First-principles data

| compound | symmetry | case | functional | result | experiment |
|---|---|---|---|---|---|
| Eu(PF6)Cl | R3m | transition: Curie | r2SCAN+rVV10 fit to orders | θ<sub>CW</sub> (fit to energies of magnetic configurations) 9 K; spin-wave bandwidth (total-energy mapping method) 1 meV; D<sub>sw</sub> (energy-mapping method) 2 meV Å² | - |
| molybdenum(V) oxide | Cmmm, orthorhombic | - | r2SCAN+U | G-modulus 83 GPa; Young's modulus E 220 GPa | - |
| Zn2BeMoN4 | Pc | - | r2SCAN+rVV10 | density 5.59 g/cm^3; ΔE vs. competing phases 16 meV/atom; cohesive energy (E<sub>coh</sub>) 4.63 eV atom⁻¹ | - |
| PtPdF<sub>6</sub> | R-3, rhombohedral | transition: Curie | r2SCAN fit to orders, mean field | mean-field Curie temperature from energy mapping 60 K | - |
| RaAgF6 | P-1 | - | r2SCAN+rVV10 | ΔH<sub>f</sub> -2.3 eV atom⁻¹ | - |
| zinc thiochromite | Imma, orthorhombic | - | r2SCAN | average volume per atom 18 A^3/atom | ZnCr2S4 (Fd-3m): volume = 17.72 Å³/atom (diffraction) |
| rhombohedral Laves phase GaRh<sub>3</sub>Sm<sub>2</sub> | - | - | PBEsol | PBEsol bandgap without the f bands for the valence state in the Hubbard-I approximation 0.0 eV | - |
| CuCsF<sub>4</sub> | I4/mcm, tetragonal | - | r2SCAN+rVV10 | ΔH<sub>f</sub> -2.2 eV atom⁻¹ | - |
| CuAuS4 | P21/m | - | r2SCAN+rVV10 | ΔH<sub>f</sub> -0.1 eV atom⁻¹ | - |
| β-silicon nitride | P6<sub>3</sub>/m, hexagonal | - | AFQMC on cohesion (with the RPA's size correction) | AFQMC cohesive energy 6.09 eV atom⁻¹; fraction of the cohesive energy due to electron correlation 36 % | Si3N4 (α, P31c): cohesive energy = 3993.2 kJ/mol |
| GaCsBr<sub>3</sub> | R-3m, rhombohedral | - | rev-vdW-DF2 | net magnetization 0.0 μB per atom | - |
| Na2TlGa | F-43m | - | r2SCAN | ΔH<sub>f</sub> -0.1 eV atom⁻¹ | - |
| Ag<sub>4</sub>NaF<sub>5</sub> | R-3m, rhombohedral | - | r2SCAN | average volume per atom 14 A^3/atom | - |
| V<sub>2</sub>TaB<sub>4</sub> | Immm, orthorhombic | - | PBE | G-modulus 223.8 GPa; Young's modulus E 532 GPa | - |
| NiTa3S6 | Cm | - | r2SCANh | density 7.48 g/cm^3 | - |
| U<sub>4</sub>K<sub>3</sub>O<sub>12</sub> | P4mm, tetragonal | - | r2SCAN | theoretical E<sub>gap</sub> 0.1 eV | - |
| AlZn<sub>2</sub>LiS<sub>4</sub> | I-42m, tetragonal | - | r2SCAN | average volume per atom 20 A^3/atom | - |
| B2 CuSc | - | compare: mixture | LDA against the same mixture | ΔE<sub>LDA</sub> vs. competing-phase mixture -29 meV/atom | - |
| HfLu<sub>2</sub>O<sub>5</sub> | P-1, triclinic | - | r2SCAN | ΔE vs. competing phases 15 meV/atom | - |
| FeMnBaAs<sub>2</sub> | Cccm, orthorhombic | - | r2SCAN | largest local moment 3.89 Bohr magnetons; J<sub>s</sub> 0.10 T; abs((N_↑ − N_↓)/(N_↑ + N_↓)) at E<sub>F</sub> 89 %; energy of the lowest non-ferromagnetic order relative to the ferromagnetic state -301 meV per magnetic atom | - |
| thiocyanogen | Fdd2, orthorhombic | - | r2SCAN+D4 | density 1.56 g/cm^3; ΔE vs. competing phases 568 meV/atom | - |
| FeMn<sub>2</sub>Te<sub>3</sub> | Pmmn, orthorhombic | - | r2SCAN+rVV10 | largest local moment 4.10 Bohr magnetons; J<sub>s</sub> 0.00 T; energy of the lowest non-ferromagnetic order relative to the ferromagnetic state -277 meV per magnetic atom | - |
| CdI2-type titanium ditelluride | - | - | r2SCAN+rVV10 | density 6.14 g/cm^3; cohesive energy (E<sub>coh</sub>) 4.14 eV atom⁻¹; density of states at the Fermi level 0.416 per eV per atom | density = 6.28 g/cm³, cohesive energy = 3.84 eV per atom (heats of formation) |
| K2As | P42/mnm | - | HSE06 | ΔH<sub>f</sub> -0.3 eV atom⁻¹ | - |